Simulation summary

B20 PtAl (space group P213) by MEAM (force field) => volume 14.5 Å³/atom
SnNaN (space group No. 186), In-on-Sn substitution, 1 in 8 by r²SCAN => net spin moment of the cell 0.999 μB, largest spin moment on one atom 0.187 μB
rocksalt lead telluride(001), 6.4 Å film by WC => ionization energy 4.45 eV; vs observed: PbTe (Fm-3m): ionisation energy = 4.9 eV (photoemission threshold)
silver (Ag), thin (101̄0)-oriented layer, about 10 Å thick, with Pd for the outermost Ag by GGA-PBEsol => density of states within about 0.2 eV of the Fermi level 0.334 states/eV per atom
TiReSi, (10-10) film, about 8 Å thick (on the ordered crystal's own axes) by GGA-PBEsol => lattice constant a 3.206 Å, lattice constant b 6.758 Å, mean distance to the nearest neighbour 2.477 Å, height between the outermost atoms 6.125 Å
fluorite-type barium chloride(111), 17.1 Å film by GGA-PBE => surface energy 0.17 J/m2
W4Ge3Si5 (space group Amm2), As substituting for Ge (site 2 of 3), 1 in 6 by r²SCAN => lattice constant a 3.256 Å, lattice constant b 6.514 Å, lattice constant c 15.91 Å, mean distance from the doped site to its 10 nearest neighbours 2.694 Å, change in volume per atom 0.226 %
MnTiSb2 (space group P-3m1), (11-20) surface, 4.0 Å film by MACE-MPA-0 (machine-learned potential) => surface energy 0.73 J/m2
NiTiGeSi (space group No. 31) by MACE-MPA-0 (machine-learned potential) => volume 13.7 Å³/atom
Nb2RhGa (space group Pmmm), (110) surface, 11.6 Å film by GGA-PBE (remark: doubtful: it includes the strain energy of another functional's geometry) => surface energy 1.66 J/m2
AlGaInSb₂As (space group No. 6), neutral antisite Sb on the Ga sublattice (site 1 of 2), 24-atom cell, from the pure elements by GGA-PBE (remark: doubtful: it includes the strain energy of another functional's geometry) => defect formation energy 1.66 eV
ordered Ge₀.₃Si₀.₇ (space group No. 8), Sb-on-Ge substitution (site 1 of 3), 1 in 9 by GGA-PBEsol => theoretical widest gap near the Fermi level 0.308 eV, theoretical gap between filled and empty levels 0.000 eV; vs observed: Ge0.3Si0.7 (alloy, amorphous): optical gap = 1.5 eV (film, hydrogenated (a-Si1-xGex:H))
ZrHfN (space group No. 31) by GGA-PBEsol => density of states within about 0.4 eV of the Fermi level 0.462 states/eV per atom
β-silicon nitride(0001), 7.3 Å film by RPBE+D3(BJ) (remark: doubtful: it includes the strain energy of another functional's geometry) => surface energy 3.36 J/m2; vs observed: Si3N4 (phase not stated): mean surface energy = 1.8 J/m² (powder, clean, not oxidised)
ordered Ga₀.₈Al₀.₂As(100) (space group No. 44), 4.0 Å film by PET-OMat-S (machine-learned potential) => surface energy 0.47 J/m2
CdI2-type magnesium bromide (space group No. 164), freestanding sheet, 4 layers by PBEsol+D3(BJ) => cleavage energy 0.40 J/m2
ordered Mg₀.₅Cd₀.₅Te(112̄0) (space group No. 160), 9.2 Å film by CHGNet 0.3.0 (machine-learned potential) => surface energy 0.14 J/m2
ordered Hf₀.₅Zr₀.₅Se₂ (space group No. 164), Cl-on-Se substitution (site 4 of 4), 1 in 24 by DFT-LDA (remark: doubtful) => net spin moment of the cell 0.357 μB, largest spin moment on one atom 0.043 μB
selenium (Se) (space group No. 152), neutral vacancy, 27-atom cell by PBE+D3(BJ) (remark: doubtful: the moment doesn't fit the electron count, so bands are partly filled on this k-mesh) => theoretical gap between filled and empty levels 0.000 eV
SnGe₄C (space group No. 156), neutral C-site vacancy, 24-atom cell by GGA-PBE => mean outward shift of the defect site's first shell of neighbours -1.185 Å, largest shift of a host atom 1.185 Å
monoclinic zirconium dioxide(010), 5.2 Å film by HSE06@PBE => theoretical band gap 3.70 eV; vs observed: bulk ZrO2 (P21/c): band gap = 5.5 eV
AuCuSb (space group Pmm2) by r²SCAN => density of states within about 0.2 eV of the Fermi level 0.340 states/eV per atom
ordered AlP₀.₂₅Sb₀.₇₅ (space group No. 25), Ge-on-P substitution, under +2% of biaxial strain in the (001) plane, 1 in 4 by GGA-PBE (remark: doubtful: it includes the strain energy of another functional's geometry) => substitution energy 1.49 eV
Al₆TaTi (space group No. 65), Cd-on-Al substitution (site 3 of 3), under +1.5% of biaxial strain in the (001) plane ({110} on the underlying tetragonal axes), 1 in 24 by PET-MAD-S 1.6 (machine-learned potential) => substitution energy 1.36 eV
TiNbSi4 (space group F222), Zr substituting for Ti, 16.7% Zr by GGA-PBEsol => density of states within about 0.4 eV of the Fermi level 0.260 states/eV per atom
TiZrSrBaO₆ (space group No. 47) by DFT-LDA => density 5.901 g/cm³, mean distance to the nearest neighbour 2.140 Å, lattice constant a 4.036 Å, lattice constant b 5.660 Å, lattice constant c 5.667 Å, mean distance from Ba to its 12 nearest neighbours 2.853 Å
palladium (Pd), (111) slab, 11.4 Å film by GGA-PBEsol (remark: doubtful: it includes the strain energy of another functional's geometry) => surface energy 1.68 J/m2; vs observed: Pd (fcc, Fm-3m): mean surface energy = 2.1 J/m²
HfSeTe (space group No. 156) by rev-vdW-DF2 => density of states within about 0.2 eV of the Fermi level 0.151 states/eV per atom, mean Fermi velocity 3.567 10⁵ m/s
Mo₂VTiS₈ (space group No. 2) by DFT-LDA (remark: doubtful: it includes the strain energy of another functional's geometry) => energy of formation -0.98 eV/atom
thorite (thorium silicate) by r²SCANh => theoretical band gap 6.66 eV
Al₆InP₇ (space group No. 8), neutral Al-site vacancy (site 3 of 6), 42-atom cell by GGA-PBEsol (remark: doubtful) => net spin moment of the cell 0.996 μB
AuLaO₂(112̄0) (space group No. 166), 3.9 Å film by PBEsol+D3 => electron affinity 1.37 eV